Simulation summary

GGA-PBE run on MoWSi4, (010)-oriented film, thickness ≈ 8 Å, indexed as {001} in the underlying tetragonal cell finished: workfunction = 4.42 eV
PBE+D4 run on Cu2La [P6/mmm], (11-20) slab, slab thickness = 10.7 Å finished: workfunction = 3.38 eV
r²SCAN run on RuP (ruthenium monophosphide), (100)-oriented film, thickness ≈ 8 Å finished: workfunction = 4.96 eV
GGA-PBEsol run on FeRh (iron rhodium), (110)-oriented film, ca. 10 Å thick, outermost iron exchanged for zirconium finished: workfunction = 3.95 eV
r²SCAN run on PdNiSi [P-62m], (10-10) surface, 21.2 Å film finished: workfunction = 4.74 eV
GGA-PBE run on L11 PtPd [R-3m], (11-20) surface, 5.6 Å film finished: workfunction = 5.23 eV
GGA-PBE run on ReTa [Cmmm], (100) slab, slab thickness = 7.9 Å finished: workfunction = 4.04 eV
PBE+D3(BJ) run on HfTiSe4 [C2/m], sheet, 1 layer finished: workfunction = 5.21 eV
GGA-PBE run on TiW [Cmmm], (010) surface, 11.4 Å film finished: workfunction = 4.58 eV
GGA-PBE run on Zr3NbC4 [R-3m], (11-20) surface, 6.6 Å film finished: workfunction = 3.23 eV
r²SCAN run on B20 rhodium monogermanide [P213], (001) slab, slab thickness = 9.7 Å finished: workfunction = 4.53 eV
GGA-PBEsol run on NbSe2 (niobium(IV) selenide) [P63/mmc], ultrathin sheet, 3 monolayers finished: workfunction = 5.62 eV [expt.: NbSe2 (P63/mmc): work function = 5.9 eV]
GGA-PBE run on MgZnO2 [Cmmm], (100) surface, 15.7 Å film finished: workfunction = 5.89 eV
GGA-PBEsol run on AlTi3N4 [P3m1], (11-20) slab, slab thickness = 4.8 Å finished: workfunction = 3.41 eV
PBE+D3(BJ) run on VS2 (vanadium(IV) sulfide) [P-3m1], ultrathin sheet, 3 monolayers finished: workfunction = 5.52 eV
GGA-PBE run on GaVGe2 [P3m1], (11-20) surface, 6.2 Å film (remark: doubtful: the cell's symmetry or starting geometry may have kept it from a lower structure) finished: workfunction = 4.22 eV
GGA-PBEsol run on TiMoCoAu [P4mm], (110) surface, 9.0 Å film finished: workfunction = 4.68 eV
GGA-PBE run on FeAgAs [P4/nmm], (001) slab, slab thickness = 18.0 Å (remark: doubtful) finished: workfunction = 3.55 eV
GGA-PBEsol run on η-Sn4Au [Ccce], (001) slab, slab thickness = 9.7 Å finished: workfunction = 4.41 eV
r²SCAN run on B20 AlPt, (001) slab, slab thickness = 12.2 Å finished: workfunction = 4.51 eV
DFT-LDA run on PtTiSi2 [Pmn21], (100) slab, slab thickness = 4.0 Å finished: workfunction = 4.74 eV
GGA-PBEsol run on PtTiSe3Te, ultrathin sheet finished: workfunction = 4.47 eV
GGA-PBEsol run on MnP-type NiSi [Pnma], (100) surface, 10.4 Å film finished: workfunction = 4.90 eV [expt.: NiSi (Pnma): work function = 4.82 eV]
GGA-PBEsol run on C40 niobium disilicide [P6422], (0001) slab, slab thickness = 6.6 Å finished: workfunction = 4.14 eV [expt.: NbSi2 (P6222): work function = 4.2 eV]
GGA-PBEsol run on Fe2Mn [P-3m1], (10-10) slab, slab thickness = 13.6 Å finished: workfunction = 4.16 eV
GGA-PBEsol run on auricupride (AuCu3), (111) slab, slab thickness = 6.4 Å (remark: doubtful: the k-mesh, or the interpolation on it, may be too coarse) finished: workfunction = 5.05 eV
DFT-LDA run on K (elemental potassium), (111)-oriented film, ca. 12 Å thick, outermost potassium exchanged for indium finished: workfunction = 2.47 eV
GGA-PBE run on CoNiSi4 [P4/mmm], (101) surface, 6.2 Å film finished: workfunction = 4.99 eV
GGA-PBEsol run on C49 titanium disilicide, (001) slab, slab thickness = 5.3 Å finished: workfunction = 4.49 eV [expt.: TiSi2 (Fddd): work function = 4.1 eV]
GGA-PBEsol run on TaB (tantalum monoboride) [Fm-3m], (001) slab, slab thickness = 9.2 Å finished: workfunction = 4.89 eV [expt.: TaB (Cmcm): work function = 2.89 eV]
GGA-PBEsol run on rutile vanadium(IV) oxide, (001) slab, slab thickness = 5.6 Å finished: workfunction = 4.85 eV [expt.: VO2 (P21/c): work function = 4.81 eV]
DFT-LDA run on rhombohedral graphite (carbon), ultrathin sheet, 1 monolayer (remark: doubtful) finished: workfunction = 4.48 eV [expt.: C (graphene): work function = 4.5 eV (monolayer, pristine, undoped)]